Computed values

1. GdPdSn (P-62m, #189): r2SCAN magnetic moment per atom 2.41 μ_B/atom
2. SrSi2-type barium disilicide, arsenic-on-silicon substitution (AsSi), on 1 of 16 sublattice sites: N12 (remark: doubtful) total spin magnetic moment of the cell 0.314 μB, largest atomic spin magnetic moment 0.012 μB
3. Ge4Ir7Ni (C2/m, #12): r2SCAN volume per atom 14.1 Å^3/atom
4. Cd6HgS6Se (R3m, #160), neutral vacant sulfur site (VS) (site 2 of 6), supercell size: 42 atoms: PBEsol average outward displacement of the defect's nearest neighbors -0.395 Å, maximum atomic displacement in the host lattice 0.814 Å
5. ZrTa2C3 (I4/mmm), (001) surface, 6.8 Å film: PBEsol electron work function 3.64 eV
6. ordered Mg0.25Cd0.5Zn0.25O (Cm, #8), neutral vacant cadmium site (VCd) (site 4 of 4), supercell size: 32 atoms: r2SCAN average outward displacement of the defect's nearest neighbors 0.096 Å, maximum atomic displacement in the host lattice 0.189 Å
7. CHfN3Zr3 (P4mm, #99), (110) slab, film thickness 4.6 Å: r2SCAN γ_surf 1.68 J m⁻²
8. Au4Nb (I4/mmm, #139), (101) slab, film thickness 11.4 Å: r2SCAN+SOC average DOS within approximately ±0.2 eV of the Fermi level 0.540 states/eV per atom
9. InAl2P2Sb (Cm), Se substituting for P (next to 2 Al and 2 In), 25% Se: HSE06 calculated largest energy gap near the Fermi level 1.514 eV, calculated energy gap between occupied and unoccupied states 0.000 eV
10. cesium lead iodide (Cmcm, #63): BEEF-vdW volume per atom 50.4 Å^3/atom [expt.: CsPbI3 (Pnma): volume 44.39 Å³/atom (293 K, diffraction)]
11. Cl9Nb2S4Tl5 (Immm, #71), lead-on-thallium substitution (PbTl) (6-fold site), on 1 of 10 sublattice sites: r2SCAN+rVV10 substitutional energy 0.88 eV
12. B4ReU (Cmmm, #65), (010) slab, film thickness 13.9 Å: LDA+SOC electron work function 3.52 eV